compound & symmetry & case & expt. & functional & result \\
\hline
Sc$_{6}$Ge$_{2}$AsTe$_{3}$ & No. 12 & - & - & r2SCAN & magnitude of the As quadrupole coupling constant 2.01 MHz; max. NQR freq. (As) 1.13 MHz \\
Ac4Rh3 & C2/m & - & - & r2SCAN & absorptive part of the interband relative permittivity at 0.5 eV 27; absorptive part of the interband relative permittivity at 0.75 eV 20; absorptive part of the interband relative permittivity at 1 eV 20; absorptive part of the interband relative permittivity at 1.25 eV 22; absorptive part of the interband relative permittivity at 1.5 eV 21; absorptive part of the interband relative permittivity at 2 eV 19 \\
ZnAgCa$_{2}$ & No. 38 & - & - & r2SCAN & bulk resistivity times mean free path along the axis where the product is largest 20.0 ×10⁻¹⁶ Ω m² \\
Ir$_{2}$Ta$_{2}$Mg & No. 127 & 193Ir Mössbauer spectroscopy & - & r2SCAN & isomer shift (IS) at the Ir site relative to Ir metal 1.52 mm/s \\
LiPF & P-3m1 & - & - & r2SCAN+SOC & SOC-induced valence-band spin splitting 0.00 meV; valence-band spin-splitting strength α$_{v}$ 0.00 eV Å; spin-splitting energy ΔE (CB) 0.00 meV; spin-splitting strength α in the conduction band 0.00 eV Å \\
rubidium telluride (Rb$_{2}$Te) & No. 194 & - & - & r2SCAN+rVV10 & volume 41.3 Å^3/atom \\
Cu$_{5}$YBa$_{2}$S$_{6}$ & No. 12 & - & - & r2SCAN & calculated E$_{g}$^dir 1.29 eV \\
CsSbS$_{2}$O$_{8}$ & No. 19 & 121Sb Mössbauer spectroscopy & - & r2SCAN & antimony isomer shift referenced to InSb -8.17 mm/s; Sb Mössbauer quadrupole coupling constant e²qQ 10.68 mm/s; EFG V$_{zz}$ (Sb) -24.4 ×10²¹ V/m²; electric field gradient asymmetry η at the antimony nucleus 0.11 \\
chalcopyrite CuInS2 & I-42d & - & bulk modulus = 75 GPa & r2SCAN & bulk modulus K 74 GPa \\
C$_{18}$H$_{26}$MgN$_{8}$O$_{10}$S$_{2}$ & No. 2 & - & - & r2SCAN+rVV10 & ΔE$_{f}$ -0.43 eV atom⁻¹ \\
Ba2YCr3O8 & P4/mmm & - & - & r2SCAN+U & volume-specific absorption cross-section σ$_{abs}$/V of a small sphere in H₂O (400–700 nm) 5.6 μm²/μm³; volume-specific absorption cross-section σ$_{abs}$/V of a small sphere in H₂O (700–1350 nm) 2.0 μm²/μm³ \\
In$_{3}$ZnPt$_{2}$La$_{3}$ & No. 189 & - & - & r2SCAN & calculated SOC-corrected band gap 0.00 eV \\
MgY$_{4}$Se$_{5}$ & No. 87 & - & - & r2SCAN & unscreened intraband plasma energy 3.92 eV; lowest of the three principal unscreened plasma energies 3.36 eV; lowest-energy plasmon 2.48 eV; width of the transparency window above the plasmon 0.23 eV; LSPR quality factor −ε′/ε″ (λ = 633 nm) 1.2; solar absorptance α$_{s}$ (opaque) 41 % \\
BaMg9Au3 & C2/m & - & - & r2SCAN & energy width ΔE of the hyperbolic window 0.00 eV; mean interband ε″ (800–2500 nm) 54 \\
Al$_{2}$Au$_{8}$Pd & No. 12 & - & - & r2SCAN & mean atoms-in-molecules (AIM) charge on Pd 0.03 e; mean atoms-in-molecules (AIM) charge on Au -0.49 e; mean atoms-in-molecules (AIM) charge on Al 1.95 e \\
Pd3S4 & Fd-3m & - & - & r2SCAN & bulk modulus K 114 GPa \\